Computed values

## vanadyl molybdate (VMoO5) (P4/n)
r2SCAN results
average DOS within approximately ±0.4 eV of the Fermi level: 0.088 states/eV per atom
degree of spin polarisation around E_F: 44.14 %
largest atomic spin magnetic moment: 0.896 μ_B
experimental value: ordered moment 0.41 μB (for V, 2 K, neutron powder diffraction)

## wurtzite boron phosphide, Ni_B, 1 in 36
DD-r2SCANH results
remark: doubtful
total spin magnetic moment of the cell: 1 μ_B
largest atomic spin magnetic moment: 0.369 μ_B

## CaPt4Si2 (P42/mnm)
r2SCAN results
length of lattice vector a: 7.800 angstrom
c: 3.780 angstrom

## BaZnCO3F2 (P63/m), B_C, 25% B
HSE06 results
calculated largest gap near E_F: 5.340 eV
calculated E_LUMO − E_HOMO: 1.220 eV
total spin magnetic moment of the cell: 1 μ_B
largest atomic spin magnetic moment: 0.231 μ_B

## MgTiIrPt (100) (I-4m2), 8.3 Å film
r2SCAN+SOC results
average DOS within approximately ±0.2 eV of the Fermi level: 0.690 states/eV per atom

## RbKSrCr2O8 (R3m)
HSE06 results
formation energy from the elements: -2.02 eV/atom

## Fe4Pt4Ni (100) (I4/mmm), 16.1 Å film
LDA results
calculated band gap: 0.00 eV

## Sc2CoNiGa10 (P4/mmm)
HSE06 results
average DOS within approximately ±0.4 eV of the Fermi level: 0.261 states/eV per atom

## ordered Sn0.3Ge0.4Si0.3 (Imm2)
PBEsol results
average DOS within approximately ±0.4 eV of the Fermi level: 0.061 states/eV per atom

## Ta2Nb2CrN5 (110) (I4mm), 8.6 Å film
PBEsol results
remark: not the ground state
E_vac − E_F: 3.16 eV

## Cs4Sb2O5 (Cm), neutral V_O (3-fold site), 44-atom cell, from the pure elements
AM05 results
remark: doubtful: it includes the strain energy of another functional's geometry
formation energy E_f: 2.89 eV

## Pb2HfTiO6 (Cm)
HISS results
calculated largest gap near E_F: 4.370 eV
calculated E_LUMO − E_HOMO: 4.370 eV

## Zr4NiBi2 (I4/mcm)
MACE-MPA-0 (machine-learned potential) results
remark: without LO-TO splitting
maximum zone-center phonon frequency (no LO-TO splitting): 192 1/cm

## Sc2PtSn (P21/m)
r2SCAN results
remark: doubtful: the average over energy may be far from the value at the Fermi level itself, and can even change the other way
average DOS within approximately ±0.4 eV of the Fermi level: 0.361 states/eV per atom

## chalcopyrite zinc tin arsenide (I-42d), Rh_Zn, 1 in 8
optB88-vdW results
remark: doubtful: it includes the strain energy of another functional's geometry
substitution energy E_sub: 0.82 eV

## vanadium diboride (VB2), (10-11) film, about 8 Å thick, with Hf for the outermost V
PBEsol results
E_vac − E_F: 3.80 eV

## ScZrCoSi2 (001) (C2/m), 8.2 Å film
vdW-DF3-opt1 results
E_vac − E_F: 3.64 eV

## monoclinic germania (001), 7.0 Å film
MS-B86bl results
calculated band gap: 2.71 eV
experimental value: bulk GeO2 (rutile, P42/mnm): band gap 4.68 eV (10 K, optical absorption)

## In4Ga4P3As5 (P3m1), Sn substituting for P (next to 3 Ga and 1 In), 1 in 9
r2SCAN+D3(BJ)-ATM results
substitution energy E_sub: 1.44 eV

## FeCuO (P4/nmm), sheet, 1 layer
rVV10 results
remark: not the ground state
mean nearest-neighbor separation: 2.140 angstrom
thickness between the outermost atoms: 6.421 angstrom
length of lattice vector a: 2.756 angstrom

## NaSc2BiO6 (R3), neutral O vacancy (4-fold site), 40-atom cell, from the pure elements
r2SCAN results
formation energy E_f: 2.49 eV

## Zr3ZnO (Cmcm)
HSE06 results
volume per atom: 16.9 Å^3/atom

## lanthanum disulfide (LaS2) (Pnma), (100) face, 12.1 Å film
r2SCAN+D3(BJ)-ATM results
conduction band minimum below the vacuum level: 3.49 eV

## Ru4Co4Si3Ge (Pm)
PBEsol results
formation energy from the elements: -0.36 eV/atom

## ZrTiSn2Se8 (P3m1)
HSE06+D3(BJ) results
calculated largest gap near E_F: 0.783 eV
calculated E_LUMO − E_HOMO: 0.783 eV

## KInO2 (R-3m), neutral V_K, 28-atom cell, from the pure elements
r2SCAN results
formation energy E_f: 3.74 eV

## CsCdN3O6 (R3), neutral V_N, 33-atom cell, from the pure elements
r2SCAN+rVV10 results
formation energy E_f: 1.40 eV

## zircon-type lutetium orthovanadate (I41/amd), Ni_V, 1 in 6
PBEsol+DMFT results
highest long-lived on-site d-electron moment in the paramagnetic (PM) phase: 0.651 μ_B
largest unscreened (instantaneous) d-shell local moment: 1.399 μ_B

## Sr12Ag2MgIn (Cmmm)
PBEsol results
remark: doubtful: it relaxed to a cell whose proportions differ from the given one's by over 8%
average DOS within approximately ±0.4 eV of the Fermi level: 1.010 states/eV per atom
alloy formation enthalpy from the I4/mmm parent compounds Sr6AgIn and Sr6AgMg: -1.108 meV atom⁻¹

## BaSr4O5 (C2/m)
r2SCAN+D4 results
remark: doubtful
effective mass of electrons: 0.53 m_e

## TiNbMo4Ru2 (R-3m)
PET-MAD-S 1.6 (machine-learned potential) results
lowest Γ-point phonon frequency excluding acoustic modes (imaginary reported as negative): 118.7 1/cm

## Pb2GeO4 (Pmc21)
PBEsol results
alloy formation enthalpy from the P42/mbc parent compounds Pb3O4 and Ge3O4: 106.6 meV atom⁻¹